Relaxed structures from a DFT study of As on S's site in Sb2S3 (Pnma)

They can include metastable forms and reference structures, such as a clean host or a free molecule. Learned potentials proposed many of the starting structures, and made any amorphous part.

A periodic cell (AsS35Sb24, net moment 1 μB), relaxed in HSE06 with forces of up to 0.14 eV/Å left:
60
Lattice="0 0 -11.2231 0 -11.4668 0 -11.522 0 0" pbc="T T T"
Sb -3.862 -10.256 -11.219
Sb -1.853 -6.892 -10.539
Sb -9.555 -6.963 -10.442
Sb -5.718 -6.909 -10.446
S -5.789 -1.454 -10.154
S -1.957 -1.448 -10.151
S -9.614 -1.446 -10.149
S -9.609 -9.187 -9.473
S -5.761 -9.166 -9.5
S -1.918 -9.107 -9.491
Sb -7.706 -2.534 -8.912
Sb -3.862 -2.526 -8.905
Sb -0.024 -2.515 -8.915
S -11.479 -6.247 -8.765
S -7.672 -6.274 -8.73
S -3.91 -6.234 -8.707
S -7.688 -0.575 -7.35
S -3.859 -0.562 -7.353
S -0.017 -0.556 -7.357
Sb -7.68 -8.275 -7.18
Sb -11.517 -8.235 -7.247
Sb -3.842 -8.216 -7.223
S -9.61 -3.444 -6.605
S -5.761 -3.448 -6.585
S -1.929 -3.442 -6.603
S -9.588 -7.197 -5.952
S -1.906 -7.178 -5.957
S -5.782 -7.192 -5.919
Sb -9.614 -1.208 -5.626
Sb -5.781 -1.195 -5.616
Sb -1.934 -1.2 -5.637
Sb -7.675 -4.551 -4.873
Sb -0.001 -4.559 -4.855
Sb -3.851 -4.548 -4.871
S -7.641 -10.059 -4.589
S -3.868 -10.014 -4.559
S -0.012 -10.028 -4.564
S -7.696 -2.311 -3.885
S -3.846 -2.319 -3.868
S -0.007 -2.318 -3.879
Sb -9.606 -8.976 -3.311
Sb -5.776 -8.959 -3.329
Sb -1.9 -9 -3.292
S -9.602 -5.194 -3.127
S -5.766 -5.187 -3.132
S -1.913 -5.191 -3.119
S -9.595 -10.946 -1.773
S -1.933 -10.95 -1.757
S -5.758 -10.917 -1.74
Sb -9.59 -3.224 -1.594
Sb -5.759 -3.224 -1.59
Sb -1.915 -3.218 -1.592
As -11.514 -7.848 -1.19
S -7.701 -8.035 -0.988
S -3.821 -8.023 -0.995
S -11.507 -4.266 -0.316
S -7.681 -4.301 -0.33
S -3.838 -4.285 -0.338
Sb -0.016 -10.262 -0.061
Sb -7.687 -10.285 -0.037

A periodic cell (AsS35Sb24, charge -1), relaxed in HSE06:
60
Lattice="0 0 -11.2231 0 -11.4668 0 -11.522 0 0" pbc="T T T"
Sb -9.645 -6.946 -10.65
Sb -1.867 -6.936 -10.639
Sb -5.75 -6.846 -10.296
S -9.612 -1.469 -10.14
S -5.786 -1.47 -10.143
S -1.957 -1.466 -10.142
S -5.758 -9.152 -9.471
S -9.585 -9.113 -9.501
S -1.925 -9.114 -9.507
Sb -7.703 -2.555 -8.898
Sb -3.863 -2.552 -8.901
Sb -0.022 -2.534 -8.895
S -11.515 -6.241 -8.817
S -7.601 -6.206 -8.651
S -3.9 -6.213 -8.654
S -7.688 -0.577 -7.362
S -3.859 -0.575 -7.363
S -0.013 -0.555 -7.366
Sb -11.501 -8.175 -7.277
Sb -7.656 -8.191 -7.202
Sb -3.822 -8.196 -7.189
S -9.608 -3.434 -6.602
S -5.764 -3.444 -6.584
S -1.921 -3.435 -6.602
S -9.593 -7.162 -5.946
S -1.882 -7.153 -5.944
S -5.731 -7.227 -5.829
Sb -9.613 -1.189 -5.629
Sb -5.778 -1.18 -5.62
Sb -1.938 -1.188 -5.633
Sb -7.667 -4.556 -4.872
Sb -3.849 -4.552 -4.875
Sb -11.519 -4.554 -4.85
S -7.667 -10.098 -4.574
S -3.887 -10.093 -4.567
S -0.016 -10.029 -4.541
S -7.698 -2.308 -3.895
S -3.836 -2.308 -3.892
S -0.004 -2.304 -3.884
Sb -5.779 -9.009 -3.354
Sb -9.616 -8.998 -3.274
Sb -1.934 -8.997 -3.27
S -9.598 -5.184 -3.117
S -5.758 -5.164 -3.131
S -1.914 -5.181 -3.118
S -9.596 -10.972 -1.744
S -1.927 -10.968 -1.737
S -5.763 -10.941 -1.723
Sb -9.582 -3.203 -1.595
Sb -5.748 -3.185 -1.594
Sb -1.912 -3.199 -1.597
As 0.001 -7.93 -1.147
S -7.693 -8.041 -1.023
S -3.828 -8.037 -1.015
S -3.836 -4.27 -0.351
S -11.507 -4.26 -0.331
S -7.655 -4.272 -0.349
Sb -7.685 -10.259 -0.025
Sb -3.846 -10.254 -0.013
Sb -0.004 -10.281 -0.006

A periodic cell (AsS35Sb24, charge +5), relaxed in DD-RSH-CAM with forces of up to 0.13 eV/Å left:
60
Lattice="0 0 -11.2231 0 -11.4668 0 -11.522 0 0" pbc="T T T"
Sb -7.718 -10.308 -11.194
Sb -3.857 -10.304 -11.204
Sb -0.03 -10.764 -11.013
Sb -5.766 -7.042 -10.674
Sb -9.622 -6.949 -10.25
Sb -1.902 -6.934 -10.237
S -5.789 -1.439 -10.25
S -9.636 -1.576 -10.149
S -1.929 -1.533 -10.142
S -9.737 -9.283 -9.537
S -1.801 -9.269 -9.542
S -5.767 -9.166 -9.471
Sb -7.65 -2.682 -9.118
Sb -3.903 -2.65 -9.11
S -7.817 -6.314 -8.724
S -3.711 -6.295 -8.72
Sb -0.027 -2.595 -8.735
S -0.005 -6.291 -8.571
S -7.631 -0.711 -7.388
S -3.893 -0.694 -7.392
S -0.004 -0.565 -7.34
Sb -7.69 -8.321 -7.167
Sb -3.823 -8.324 -7.191
Sb -11.517 -8.371 -7.085
S -9.599 -3.465 -6.629
S -1.926 -3.463 -6.618
S -5.733 -3.593 -6.468
S -5.751 -7.172 -6.035
S -9.601 -7.261 -5.848
S -1.909 -7.288 -5.838
Sb -5.761 -1.148 -5.794
Sb -9.596 -1.202 -5.598
Sb -1.901 -1.189 -5.602
Sb -11.508 -4.452 -5.162
Sb -7.528 -4.593 -4.891
Sb -3.95 -4.586 -4.884
S -0.02 -10.119 -4.606
S -7.75 -10.032 -4.463
S -3.802 -10.016 -4.474
S -0.002 -2.307 -3.958
S -7.768 -2.418 -3.801
S -3.718 -2.423 -3.758
Sb -9.666 -8.914 -3.431
Sb -1.884 -8.903 -3.429
Sb -5.768 -8.948 -3.136
S -5.749 -5.206 -3.104
S -9.725 -5.199 -2.967
S -1.762 -5.234 -2.942
S -5.772 -10.963 -1.713
As -11.493 -5.982 -1.747
Sb -9.462 -3.037 -1.66
Sb -2.017 -3.047 -1.687
S -9.751 -10.79 -1.622
S -1.802 -10.801 -1.626
Sb -5.74 -3.116 -1.616
S -7.67 -8.041 -0.961
S -3.87 -8.046 -0.981
S -7.646 -4.208 -0.358
S -3.83 -4.196 -0.361
S -11.453 -4.257 -0.324

A periodic cell (AsS35Sb24, charge +4, net moment 1 μB), relaxed in DD-RSH-CAM:
60
Lattice="0 0 -11.2231 0 -11.4668 0 -11.522 0 0" pbc="T T T"
Sb -7.708 -10.307 -11.181
Sb -3.876 -10.31 -11.203
Sb -5.769 -7.039 -10.672
Sb -9.609 -6.999 -10.208
Sb -1.909 -6.986 -10.197
S -9.626 -1.519 -10.161
S -1.933 -1.483 -10.151
S -5.789 -1.435 -10.236
S -5.771 -9.175 -9.494
S -9.615 -9.277 -9.398
S -1.935 -9.254 -9.379
Sb -7.671 -2.674 -9.126
Sb -3.879 -2.641 -9.114
Sb -0.025 -2.53 -8.787
S -7.777 -6.261 -8.736
S -3.746 -6.253 -8.73
S 0 -6.295 -8.549
S -7.632 -0.714 -7.373
S -3.892 -0.692 -7.381
S -0.001 -0.549 -7.324
Sb -7.686 -8.264 -7.16
Sb -3.817 -8.278 -7.19
Sb -11.509 -8.379 -7.095
S -9.595 -3.475 -6.62
S -1.929 -3.467 -6.614
S -5.733 -3.59 -6.453
S -5.757 -7.095 -5.993
S -9.602 -7.257 -5.844
S -1.9 -7.297 -5.84
Sb -5.761 -1.145 -5.775
Sb -9.603 -1.214 -5.592
Sb -1.899 -1.196 -5.599
Sb -11.503 -4.467 -5.157
Sb -7.524 -4.615 -4.88
Sb -3.946 -4.597 -4.883
S -0.022 -10.154 -4.602
S -7.711 -10.021 -4.519
S -3.854 -10.004 -4.535
S -0.003 -2.322 -3.949
S -7.771 -2.428 -3.786
S -3.711 -2.429 -3.747
Sb -9.647 -9.005 -3.39
Sb -1.916 -9.008 -3.383
Sb -5.773 -8.946 -3.169
S -5.744 -5.199 -3.087
S -9.721 -5.207 -2.966
S -1.765 -5.243 -2.928
S -5.774 -10.956 -1.718
S -1.925 -10.966 -1.748
S -9.639 -10.941 -1.734
As -11.492 -5.997 -1.73
Sb -9.468 -3.041 -1.658
Sb -2.009 -3.048 -1.674
Sb -5.739 -3.103 -1.62
S -7.692 -8.055 -0.971
S -3.85 -8.06 -0.989
S -7.644 -4.193 -0.356
S -3.833 -4.183 -0.353
S -11.452 -4.272 -0.301
Sb -0.034 -10.481 -0.066

A periodic cell (AsS35Sb24, charge +3), relaxed in DD-RSH-CAM:
60
Lattice="0 0 -11.2231 0 -11.4668 0 -11.522 0 0" pbc="T T T"
Sb -7.75 -10.304 -11.169
Sb -3.936 -10.322 -11.215
Sb -5.808 -7.025 -10.636
Sb -9.638 -7.046 -10.261
Sb -1.954 -7.033 -10.261
S -9.582 -1.484 -10.159
S -5.763 -1.435 -10.228
S -1.923 -1.45 -10.155
S -5.805 -9.197 -9.521
S -9.642 -9.302 -9.41
S -1.98 -9.25 -9.342
Sb -7.655 -2.665 -9.117
Sb -3.845 -2.636 -9.104
S -7.771 -6.267 -8.789
S -3.817 -6.258 -8.772
Sb -11.521 -2.481 -8.825
S -0.019 -6.299 -8.604
S -7.604 -0.701 -7.371
S -3.866 -0.679 -7.382
S -11.5 -0.52 -7.324
Sb -3.829 -8.257 -7.185
Sb -0.016 -8.334 -7.113
Sb -7.719 -8.228 -7.124
S -9.57 -3.459 -6.622
S -1.904 -3.446 -6.613
S -5.707 -3.561 -6.445
S -5.797 -7.052 -5.981
S -1.929 -7.256 -5.87
S -9.626 -7.201 -5.86
Sb -5.723 -1.108 -5.752
Sb -9.576 -1.193 -5.604
Sb -1.863 -1.174 -5.596
Sb -11.468 -4.457 -5.161
Sb -7.483 -4.606 -4.868
Sb -3.901 -4.565 -4.895
S -0.038 -10.147 -4.592
S -7.701 -9.996 -4.574
S -3.918 -9.989 -4.602
S -11.499 -2.311 -3.951
S -7.747 -2.409 -3.774
S -3.685 -2.404 -3.753
Sb -9.681 -9.073 -3.297
Sb -1.927 -9.099 -3.272
Sb -5.791 -8.963 -3.248
S -5.708 -5.177 -3.088
S -9.69 -5.198 -2.987
S -1.743 -5.234 -2.937
S -1.982 -11.066 -1.779
S -9.657 -11.007 -1.751
S -5.798 -10.948 -1.737
As -11.467 -5.998 -1.725
Sb -9.438 -3.037 -1.683
Sb -1.971 -3.048 -1.653
Sb -5.706 -3.084 -1.624
S -7.747 -8.068 -0.974
S -3.84 -8.077 -0.983
S -7.613 -4.175 -0.367
S -3.81 -4.179 -0.352
S -11.444 -4.259 -0.296
Sb -0.083 -10.164 -0.238

A periodic cell (AsS35Sb24, charge +2, net moment 1 μB), relaxed in DD-RSH-CAM:
60
Lattice="0 0 -11.2231 0 -11.4668 0 -11.522 0 0" pbc="T T T"
Sb -5.746 -6.999 -10.659
Sb -9.574 -6.904 -10.265
Sb -1.923 -6.921 -10.247
S -5.786 -1.404 -10.198
S -9.589 -1.408 -10.115
S -1.979 -1.398 -10.098
S -5.762 -9.167 -9.53
S -9.601 -9.191 -9.425
S -1.912 -9.192 -9.389
Sb -7.678 -2.562 -9.01
Sb -3.881 -2.559 -9.002
Sb -0.022 -2.507 -8.884
S -3.761 -6.256 -8.701
S -7.731 -6.249 -8.718
S -11.515 -6.273 -8.557
S -7.627 -0.67 -7.292
S -3.918 -0.663 -7.294
S -0.008 -0.561 -7.288
Sb -11.498 -8.383 -7.198
Sb -7.648 -8.291 -7.211
Sb -3.832 -8.315 -7.212
S -9.59 -3.488 -6.587
S -1.941 -3.488 -6.594
S -5.759 -3.578 -6.469
S -5.738 -7.126 -5.998
S -9.569 -7.281 -5.895
S -1.895 -7.317 -5.873
Sb -9.635 -1.237 -5.567
Sb -5.78 -1.185 -5.593
Sb -1.924 -1.239 -5.572
Sb 0.001 -4.509 -5.064
Sb -7.583 -4.592 -4.894
Sb -3.956 -4.597 -4.912
S -7.636 -10.065 -4.612
S -0.006 -10.089 -4.6
S -3.9 -10.047 -4.634
S -0.009 -2.341 -3.92
S -7.756 -2.424 -3.799
S -3.762 -2.438 -3.796
Sb -9.63 -8.888 -3.504
Sb -1.902 -8.893 -3.498
Sb -5.761 -8.976 -3.331
S -5.757 -5.227 -3.092
S -9.78 -5.255 -2.959
S -1.71 -5.294 -2.947
As -11.494 -6.561 -2.183
S -9.647 -10.852 -1.794
S -1.904 -10.896 -1.802
S -5.76 -10.921 -1.743
Sb -5.744 -3.176 -1.627
Sb -9.628 -3.163 -1.457
Sb -1.864 -3.176 -1.464
S -7.682 -7.988 -0.975
S -3.832 -7.999 -0.986
Sb -0.038 -10.008 -0.34
S -7.668 -4.239 -0.298
S -3.817 -4.241 -0.294
S -11.506 -4.173 -0.105
Sb -7.723 -10.254 -0.012
Sb -3.849 -10.27 -0.04

A periodic cell (AsS35Sb24, charge +1), relaxed in DD-RSH-CAM:
60
Lattice="0 0 -11.2231 0 -11.4668 0 -11.522 0 0" pbc="T T T"
Sb -7.858 -10.143 -11.082
Sb -0.42 -10.485 -10.932
Sb -9.582 -6.871 -10.521
Sb -5.778 -6.897 -10.504
Sb -1.979 -6.993 -10.256
S -9.591 -1.464 -10.181
S -5.761 -1.461 -10.181
S -1.942 -1.52 -10.172
S -5.79 -9.153 -9.484
S -2.04 -9.288 -9.362
S -9.585 -9.083 -9.401
Sb -11.503 -2.551 -8.9
Sb -3.875 -2.558 -8.899
Sb -7.684 -2.537 -8.916
S -3.758 -6.338 -8.673
S -0.059 -6.29 -8.687
S -7.604 -6.209 -8.708
S -11.513 -0.555 -7.402
S -7.656 -0.554 -7.393
S -3.823 -0.562 -7.381
Sb -7.591 -8.263 -7.343
Sb -0.056 -8.293 -7.192
Sb -3.811 -8.338 -6.965
S -9.574 -3.439 -6.64
S -5.727 -3.437 -6.612
S -1.891 -3.432 -6.622
S -9.574 -7.186 -6.037
S -5.706 -7.153 -5.935
S -1.875 -7.198 -5.843
Sb -9.569 -1.196 -5.667
Sb -5.725 -1.185 -5.642
Sb -1.907 -1.195 -5.648
Sb -11.504 -4.526 -4.868
Sb -7.642 -4.524 -4.866
Sb -3.821 -4.539 -4.879
S -7.679 -10.062 -4.631
S -11.481 -9.978 -4.592
S -3.888 -10.012 -4.535
S -11.501 -2.287 -3.898
S -7.659 -2.287 -3.899
S -3.809 -2.291 -3.903
Sb -9.532 -8.66 -3.796
Sb -5.767 -8.948 -3.327
Sb -1.809 -8.959 -3.145
S -9.564 -5.168 -3.143
S -5.729 -5.184 -3.145
S -1.881 -5.205 -3.145
S -5.914 -10.932 -1.793
S -1.993 -11.028 -1.705
S -9.886 -10.26 -1.61
Sb -9.558 -3.215 -1.579
Sb -5.699 -3.225 -1.583
Sb -1.871 -3.246 -1.6
As -11.177 -8.398 -1.167
S -3.882 -8.098 -1.021
S -7.671 -7.901 -0.872
S -11.461 -4.315 -0.343
S -7.624 -4.298 -0.338
S -3.783 -4.329 -0.335
Sb -4.102 -10.365 -0.131

A periodic cell (AsS35Sb24, net moment 1 μB), relaxed in DD-RSH-CAM with forces of up to 0.15 eV/Å left:
60
Lattice="0 0 -11.2231 0 -11.4668 0 -11.522 0 0" pbc="T T T"
Sb -3.862 -10.257 -11.219
Sb -1.857 -6.89 -10.537
Sb -9.553 -6.961 -10.444
Sb -5.72 -6.909 -10.446
S -5.79 -1.452 -10.158
S -9.615 -1.444 -10.152
S -1.959 -1.446 -10.154
S -9.608 -9.189 -9.471
S -5.76 -9.17 -9.498
S -1.919 -9.109 -9.489
Sb -7.706 -2.538 -8.913
Sb -3.864 -2.53 -8.906
Sb -0.025 -2.519 -8.916
S -11.479 -6.243 -8.765
S -7.669 -6.271 -8.725
S -3.911 -6.231 -8.704
S -7.688 -0.575 -7.352
S -3.859 -0.561 -7.354
S -0.017 -0.555 -7.358
Sb -7.678 -8.277 -7.179
Sb -11.515 -8.238 -7.246
Sb -3.841 -8.219 -7.221
S -5.761 -3.452 -6.585
S -9.61 -3.447 -6.606
S -1.929 -3.445 -6.604
S -1.905 -7.175 -5.953
S -9.587 -7.194 -5.948
S -5.78 -7.189 -5.913
Sb -9.614 -1.207 -5.625
Sb -5.782 -1.194 -5.615
Sb -1.934 -1.2 -5.636
Sb -7.675 -4.551 -4.873
Sb -0.001 -4.559 -4.856
Sb -3.851 -4.548 -4.871
S -7.641 -10.063 -4.593
S -3.871 -10.018 -4.564
S -0.013 -10.031 -4.568
S -7.697 -2.307 -3.884
S -3.846 -2.315 -3.866
S -0.007 -2.315 -3.878
Sb -9.607 -8.975 -3.313
Sb -5.776 -8.957 -3.331
Sb -1.901 -8.999 -3.292
S -9.602 -5.195 -3.126
S -5.766 -5.188 -3.13
S -1.913 -5.192 -3.117
S -9.593 -10.951 -1.775
S -1.935 -10.956 -1.759
S -5.759 -10.92 -1.741
Sb -9.589 -3.22 -1.593
Sb -5.758 -3.22 -1.589
Sb -1.914 -3.213 -1.591
As -11.512 -7.836 -1.2
S -7.7 -8.032 -0.989
S -3.822 -8.021 -0.996
S -11.506 -4.267 -0.312
S -7.68 -4.303 -0.327
S -3.837 -4.287 -0.334
Sb -0.016 -10.263 -0.062
Sb -7.688 -10.286 -0.035

A periodic cell (AsS35Sb24, charge -1), relaxed in DD-RSH-CAM:
60
Lattice="0 0 -11.2231 0 -11.4668 0 -11.522 0 0" pbc="T T T"
Sb -9.638 -6.94 -10.643
Sb -1.873 -6.931 -10.631
Sb -5.75 -6.847 -10.302
S -9.613 -1.466 -10.144
S -5.787 -1.468 -10.147
S -1.958 -1.464 -10.145
S -5.758 -9.153 -9.467
S -9.585 -9.115 -9.499
S -1.924 -9.117 -9.505
Sb -7.704 -2.558 -8.899
Sb -3.864 -2.555 -8.903
Sb -0.023 -2.536 -8.897
S -11.514 -6.236 -8.815
S -7.604 -6.206 -8.651
S -3.898 -6.212 -8.653
S -7.689 -0.576 -7.364
S -3.859 -0.573 -7.366
S -0.014 -0.553 -7.368
Sb -11.501 -8.177 -7.275
Sb -7.657 -8.195 -7.2
Sb -3.82 -8.2 -7.186
S -9.608 -3.438 -6.603
S -5.764 -3.447 -6.586
S -1.921 -3.438 -6.603
S -9.593 -7.16 -5.941
S -1.88 -7.151 -5.939
S -5.73 -7.224 -5.827
Sb -9.613 -1.189 -5.629
Sb -5.778 -1.178 -5.62
Sb -1.939 -1.188 -5.633
Sb -7.667 -4.556 -4.872
Sb -3.849 -4.552 -4.875
Sb -11.519 -4.555 -4.85
S -7.667 -10.102 -4.581
S -3.889 -10.096 -4.573
S -0.017 -10.031 -4.545
S -7.699 -2.305 -3.894
S -3.836 -2.305 -3.891
S -0.004 -2.302 -3.883
Sb -5.78 -9.008 -3.358
Sb -9.617 -8.997 -3.274
Sb -1.933 -8.996 -3.27
S -9.598 -5.186 -3.115
S -5.757 -5.165 -3.129
S -1.913 -5.182 -3.116
S -9.592 -10.977 -1.746
S -1.931 -10.974 -1.739
S -5.762 -10.944 -1.724
Sb -9.581 -3.2 -1.593
Sb -5.747 -3.182 -1.592
Sb -1.911 -3.196 -1.596
As 0 -7.921 -1.159
S -7.691 -8.038 -1.022
S -3.83 -8.034 -1.014
S -11.506 -4.261 -0.326
S -7.655 -4.275 -0.346
S -3.835 -4.274 -0.347
Sb -7.685 -10.261 -0.023
Sb -3.847 -10.255 -0.011
Sb -0.003 -10.281 -0.012
